With LDA, we obtain for TaNbTiVO8 (space group Cm) a crystallographic density Dx of 5.621 g/cm3, a mean nearest-neighbor separation of 1.878 Å, a lattice constant a of 12.28 Å, a lattice constant b of 3.857 Å, a c-axis length of 6.544 Å and a lattice angle β of the conventional cell of 107.3 deg. In experiments on bulk NaBr (rock-salt, Fm-3m), the band gap is 7.5 eV (approximate). With LDA+SOC, we obtain for the (001) surface of B1 sodium bromide (12.1 Å film) a theoretical Eg^dir of 3.728 eV. With MACE-MPA-0 (machine-learned potential), we obtain for the (100) surface of orthorhombic PdSn (9.3 Å film) a surface energy σ of 1.07 J/m2. As measured, CdSiAs2 (I-42d) has an electronic permittivity of 11.6 (in the basal plane). With r²SCAN, we obtain for chalcopyrite cadmium silicon arsenide (remark: doubtful) an average ε∞ of 11.39 and an isotropically averaged refractive index n(λ → ∞) of 3.375. In experiments on HfO2 (P21/c), the formation enthalpy is -1144.7 kJ/mol, or -3.9547 eV/atom (monoclinic, 298 K). Calculations on monoclinic hafnium oxide (space group P21/c) with RPBE (remark: doubtful: it includes the strain energy of another functional's geometry) yield an E_f of -3.36 eV atom⁻¹. With revPBE+D3(BJ), we obtain for the (100) surface of ordered Ga0.2Al0.8P (space group Imm2) (5.8 Å film) an electron affinity of 5.07 eV. With PBE, we obtain for a neutral C vacancy in LaCo2C2 (space group I4/mmm) (25-atom cell) a DOS within ~0.4 eV of EF of 0.463 states/eV per atom. With PET-OMat-S (machine-learned potential), we obtain for the (0001) surface of Mn3Sn (space group P63/mmc) (8.6 Å film) a surface energy σ of 1.29 J/m2. With TPSS, we obtain for HfSi2GeO8 (space group P-1) an orientationally averaged effective hole mass (harmonic average) of 1.586 m₀. Calculations on Mo3ReS5Te3 (space group Pm) with rev-vdW-DF2 yield a mean separation ⟨d⟩ between tellurium and its 3 closest neighbors of 2.725 Å. With PBE, we obtain for the (001) surface of MoCr2Si6 (space group C222) (6.4 Å film) (remark: doubtful) a surface energy σ of 1.92 J/m2. When BP (F-43m) is measured, the smallest direct gap is 4.25 eV (film, photo- and electroreflectance). Calculations on the (110) surface of zinc-blende boron phosphide (6.4 Å film) with HSE06 yield a theoretical Eg^dir of 2.405 eV. Calculations on a Sb-on-Te substitution in a sheet of ordered GaTe0.5Se0.5 (under +0.5% of biaxial strain in its plane, 25% Sb) with PBE yield a theoretical largest spacing between adjacent energy levels near the Fermi level of 0.762 eV and a theoretical HOMO-LUMO gap of 0.000 eV. Calculations on a neutral Cu interstitial in ordered NbAs0.5P0.5 (space group Imm2) (36-atom cell, from the pure elements) with LDA (remark: doubtful: it includes the strain energy of another functional's geometry) yield a defect formation enthalpy ΔHf of 1.33 eV. With PBE, we obtain for the (010) surface of WNbO4 (space group Cmmm) (10.6 Å film) a DOS within ~0.2 eV of EF of 0.452 states/eV per atom. When La2O3 (P-3m1) is measured, a = 3.938, c = 6.142 Å (hexagonal) and the density is 6.51 g/cm³ (approximate). With PBE, we obtain for hexagonal La2O3 (space group P-3m1) a lattice constant a of 3.944 Å, a c-axis length of 6.192 Å, a crystallographic density Dx of 6.487 g/cm3, a mean nearest-neighbor separation of 2.446 Å and a shortest interatomic distance of 2.372 Å. Experimentally, Au (Fm-3m) has a mean surface energy of 1.41 J/m² (at melting point, in vacuum, zero creep). With PBE+D3(BJ), we obtain for the (111) surface of gold (space group Im-3m) (4.8 Å film) (remark: doubtful: it includes the strain energy of another functional's geometry) a surface energy σ of 1.47 J/m2. Calculations on ordered Ga0.8Al0.2P (space group I-4m2) with PBE yield an E_f of -0.47 eV atom⁻¹. Calculations on the (010) surface of ordered AlP0.75As0.25 (space group Cm) (9.8 Å film) with PBEsol yield an electron affinity of 4.77 eV. Calculations on the (001) surface of La4Y2O9 (space group C2/m) (8.8 Å film) with r²SCAN yield an electron affinity of 1.14 eV. Calculations on the neutral W self-interstitial in ordered W0.5Mo0.5S2 (space group P-3m1) (36-atom cell, from the pure elements) with r2SCAN+rVV10 (remark: doubtful: it includes the strain energy of another functional's geometry) yield a defect formation enthalpy ΔHf of 5.29 eV. Calculations on an In-on-Al substitution in GaAlO3 (space group P-1) (1 in 6) with PBE (remark: doubtful: it includes the strain energy of another functional's geometry) yield an energy of substitution of 4.17 eV. Calculations on the (11-20) surface of ordered Hg0.5Zn0.5Se0.5Te0.5 (space group R3m) (4.4 Å film) with PBE yield a valence band maximum below the vacuum level of 5.48 eV. Calculations on BTaO4 (space group I41/amd) with PBE yield an orientationally averaged effective hole mass (harmonic average) of 1.886 m₀ and a Γ-point frequency of the computational cell's topmost phonon branch of 963.0 1/cm. Calculations on a neutral Hf vacancy (next to 6 Se) in Hf2Se3Te (space group P21/m) (24-atom cell, from the pure elements) with r2SCAN+rVV10 (remark: doubtful: it includes the strain energy of another functional's geometry) yield a defect formation enthalpy ΔHf of 6.78 eV. Calculations on the neutral Se vacancy in Sb2SeTe2 (space group R3m) (35-atom cell, from the pure elements) with PBE+D3(BJ) yield a defect formation enthalpy ΔHf of 1.72 eV. Calculations on MnPtS4 (space group P2/m) with LDA yield a total magnetic moment per atom of 0.46 Bohr magnetons per atom. Calculations on the (10-10) surface of NiCuSb2 (space group P-3m1) (14.0 Å film) with PBEsol yield a surface energy σ of 0.86 J/m2. With PBEsol, we obtain for AlBNAs (space group R3m) a theoretical bandgap of 0.15 eV. Calculations on the (100) surface of Zr4CoAu (space group I422) (13.3 Å film) with PBE yield a DOS within ~0.2 eV of EF of 1.300 states/eV per atom. Calculations on a sheet of MoW2S6 (space group Cm) (1 layer) with r2SCAN+D3(BJ) yield a mean nearest-neighbor separation of 2.404 Å, a thickness between the outermost atoms of 3.118 Å and a lattice constant a of 5.496 Å. Calculations on Ge substituting for Si (next to 4 Hf and 4 Si) in C49 HfSi2 (space group Cmcm) (25% Ge) with PBE yield a DOS within ~0.4 eV of EF of 0.259 states/eV per atom.